Computed values

According to r2SCANh, of the electrons alone, at long wavelengths, Mg5WC4 (Pmmn) has an optical birefringence of 0.192 and a refractive index (RI) of 2.730.
According to HSEsol, of the electrons alone, at long wavelengths, GaSI7 (Pc) has an optical birefringence of 0.337 and a refractive index (RI) of 2.233.
According to HSE06, of the electrons alone, at long wavelengths, Al2Be2MgN4 (P-3m1, trigonal) has an optical birefringence of 0.070 and a refractive index (RI) of 2.113.
According to r2SCAN, of the electrons alone, at long wavelengths, Zn5Ba2O7 (Cmc2_1, orthorhombic) has an optical birefringence of 0.027 and a refractive index (RI) of 2.049.
At the r2SCANh, of the electrons alone, at long wavelengths level, La3SiN4F (Pnma, orthorhombic) shows an optical birefringence of 0.082 and a refractive index (RI) of 2.459.
According to r2SCAN0, of the electrons alone, at long wavelengths, Na2Hf3O8 (P2_1/m, monoclinic) has an optical birefringence of 0.150 and a refractive index (RI) of 1.640.
At the r2SCAN, of the electrons alone, at long wavelengths level, Sc2Si4O11 (C2, monoclinic) shows an optical birefringence of 0.058 and a refractive index (RI) of 1.758.
According to r2SCAN0, of the electrons alone, at long wavelengths, HgSi2O5 (Pbcn, orthorhombic) has an optical birefringence of 0.074 and a refractive index (RI) of 1.602.
At the r2SCAN, of the electrons alone, at long wavelengths level, BeSiP2 (Pca2_1, orthorhombic) shows an optical birefringence of 0.055 and a refractive index (RI) of 2.962.
According to r2SCANh, of the electrons alone, at long wavelengths, Ga2GeS (I-42d, tetragonal) has an optical birefringence of 0.130 and a refractive index (RI) of 3.202.
According to HSE06, on the structure from r2SCAN+U, of the electrons alone, at long wavelengths, Mn2TiO6 (Pnnm) has an optical birefringence of 0.244 and a refractive index (RI) of 2.748.
According to r2SCANh, of the electrons alone, at long wavelengths, ZnTa2O6 (P42212) has an optical birefringence of 0.044 and a refractive index (RI) of 2.180.
At the r2SCANh, of the electrons alone, at long wavelengths level, Ti2PoO6 (P-1, triclinic) shows an optical birefringence of 0.102 and a refractive index (RI) of 2.388.
According to HSE06, of the electrons alone, at long wavelengths, Sb4B2O9 (Pmmn, orthorhombic) has an optical birefringence of 0.185 and a refractive index (RI) of 1.642.
According to HSE06, of the electrons alone, at long wavelengths, Ti3HfO8 (P2, monoclinic) has an optical birefringence of 0.156 and a refractive index (RI) of 2.315.
According to HSEsol, of the electrons alone, at long wavelengths, ReOsGaAl2Si (C2) has an optical birefringence of 0.470 and a refractive index (RI) of 4.205.
At the r2SCAN0, of the electrons alone, at long wavelengths level, rubidium hexafluoroplatinate(IV) (Rb2PtF6) (P-3m1, trigonal) shows an optical birefringence of 0.032 and a refractive index (RI) of 1.505. Experiment gives it a refractive index of 1.512 (powder, at 589 nm, along c, grain immersion in white light).
According to r2SCAN, of the electrons alone, at long wavelengths, SnTiO4 (Cmmm, orthorhombic) has an optical birefringence of 0.292 and a refractive index (RI) of 2.288.
According to r2SCANh, of the electrons alone, at long wavelengths, MgGa(CN2)2(OH) (Cc, monoclinic) has an optical birefringence of 0.464 and a refractive index (RI) of 1.837.
According to HSE06, of the electrons alone, at long wavelengths, Ca2TiSnSi2O10 (P-1) has an optical birefringence of 0.081 and a refractive index (RI) of 1.836.
At the r2SCANh, of the electrons alone, at long wavelengths level, NbTiMgLiO6 (R3, rhombohedral) shows an optical birefringence of 0.304 and a refractive index (RI) of 2.026.
At the r2SCAN, of the electrons alone, at long wavelengths level, B2S3 (Cc) shows an optical birefringence of 0.073 and a refractive index (RI) of 2.583.
At the r2SCAN, of the electrons alone, at long wavelengths level, KNa4(CN2)2(N3) (C2/m) shows an optical birefringence of 0.126 and a refractive index (RI) of 1.643.
According to r2SCANh, of the electrons alone, at long wavelengths, HfTaO3N (P21) has an optical birefringence of 0.117 and a refractive index (RI) of 2.372.